First-principles data

YInCu2O4 in P2/m | r²SCAN | density 5.617 g/cm³ | mean distance to the nearest neighbour 1.924 Å | mean distance from Y to its 6 nearest neighbours 2.271 Å | mean distance from In to its 6 nearest neighbours 2.206 Å
NbPt2S3Se3 in P3m1 | r²SCAN+D3(BJ) | density 7.385 g/cm³ | mean distance to the nearest neighbour 2.475 Å | lattice constant a 3.558 Å | lattice constant c 16.74 Å | mean distance from the Nb site to its 6 nearest neighbours 2.611 Å
Lu2Si2O7 in C2/m | r²SCAN | density 6.201 g/cm³ | mean distance to the nearest neighbour 1.734 Å | lattice constant a 6.769 Å | lattice constant b 8.855 Å | lattice constant c 4.734 Å | β of the conventional cell 102.0 °; vs experiment: density 6.23 g/cm³ (thortveitite type, monoclinic), a = 6.762, b = 8.835, c = 4.711 Å (293 K, X-ray diffraction, on the paper's own axes)
Ag2Si2Sr in I4/mmm | r²SCAN | density 5.913 g/cm³ | mean distance to the nearest neighbour 2.646 Å | lattice constant a 4.389 Å | lattice constant c 10.48 Å | mean distance from the Si site to its 5 nearest neighbours 2.573 Å; vs experiment: density 5.94 g/cm³ (ThCr2Si2 type, X-ray density, X-ray diffraction), a = 4.38, c = 10.48 Å (ThCr2Si2 type, X-ray diffraction)